Calculations on monoclinic Hf₂TiS₆ (space group C2/m, No. 12) (carriers: electrons) with HSE06 yield a least vertical distance from the electrons' band to the next, near its edge, in HSE06, up to 5 eV of 0.37 eV and a limited density-of-states mass of the electrons in HSE06 of 1.17 mₑ. With PBEsol, with HSE06's band energies, we obtain for tetragonal Ag₂BeGeSe₄ (space group I4̄, No. 82) (carriers: electrons) an electron mobility from full matrix elements, along the best axis of 900 cm²/(V s), an electron mobility in the basal plane, where the crystal is tetragonal, trigonal or hexagonal of 790 cm²/(V s), an electron mobility along c, where the crystal is tetragonal, trigonal or hexagonal of 900 cm²/(V s), a weighted electron mobility, the mobility times the density-of-states mass to the power 3/2 of 52 cm²/(V s), a momentum relaxation time of electrons of 81 fs and a size of the Seebeck coefficient with 10¹⁸ electrons per cm³, by that model of 240 μV/K. Calculations on the (010) surface of CoFe2N3 (space group Imm2) with r2SCAN yield a work function of 4.97 eV. With r²SCANh, we obtain for chalcopyrite zinc germanium diphosphide (remark: without LO-TO splitting) a highest zone-center phonon frequency of 402 cm-1. When ZnGeP2 (I-42d) is measured, the highest zone-centre phonon is 399 cm⁻¹ (optical phonon spectroscopy). With r2SCAN, we obtain for triclinic Ga₄OSe₅ (space group P1, No. 1) a volume of 24.0 Å³/atom. With r²SCAN+rVV10, we obtain for MoSe2 (space group P-6m2) a net magnetic moment of 0.00 μB/atom. With r²SCAN+rVV10, for one domain at 0 K, we obtain for orthorhombic Mg₂TeS (space group Pna2₁, No. 33) a size of the longitudinal piezoelectric coefficient d along c of 11.5 pC/N. With r2SCAN, we obtain for the (001) surface of Nb5VBi (space group P4/nmm) a work function of 4.27 eV.